Computed values

C7H4BrNO3 in #14; r2SCAN+rVV10; electron effective mass along [010] 3.6 m_0; electron effective mass along the a axis 5.8 m_0
K2Fe(PO4)2 in #147; r2SCAN+U; electron eff. mass (ab plane) 10 m_0; electron effective mass along c 22 m_0
Na2SrSnS4 in #161; DFT-r2SCAN; electron eff. mass (ab plane) 0.43 m_0; electron effective mass along c 0.52 m_0
KBe2AsH2 in Cmcm; DFT-r2SCAN; electron effective mass along the a axis 0.37 m_0; electron effective mass along [010] 1.0 m_0; electron effective mass along c 1.0 m_0
Rb2Cd2InCl7 in I4/mmm; r2SCAN+rVV10; electron eff. mass (ab plane) 0.36 m_0; electron effective mass along c 1.9 m_0
cesium tetrabromomanganate in #62; r2SCAN+U+rVV10; electron effective mass along [010] 0.44 m_0; electron effective mass along c 0.48 m_0; electron effective mass along the a axis 0.52 m_0
Ba2SeS in #160; r2SCAN+rVV10; electron eff. mass (ab plane) 0.56 m_0; electron effective mass along c 0.59 m_0
Ba3ReO5Cl2 in #63; DFT-r2SCAN; electron effective mass along c 9.1 m_0; electron effective mass along the a axis 9.7 m_0; electron effective mass along [010] 39 m_0
CuAlS2 in P-4m2; DFT-r2SCAN; electron eff. mass (ab plane) 0.25 m_0; electron effective mass along c 0.35 m_0; vs lab value: CuAlS2 (I-42d): electron mass 0.12 m_e (single crystal, exciton reflectivity analysis)
KGeSe3 in #2; r2SCAN+rVV10; me* at 5° from b 0.38 m_0; electron effective mass at 4° from [10−1] 0.84 m_0; electron effective mass at 24° from [111] 1.1 m_0
bismuth tellurium bromide in #186; r2SCAN+rVV10; electron eff. mass (ab plane) 0.18 m_0; electron effective mass along c 0.84 m_0; vs lab value: BiTeBr (P3m1): electron mass 0.16 m_e (in the basal plane, Shubnikov-de Haas oscillations)
La2H2TeSe in P-3m1; DFT-r2SCAN; electron eff. mass (ab plane) 0.36 m_0; electron effective mass along c 0.61 m_0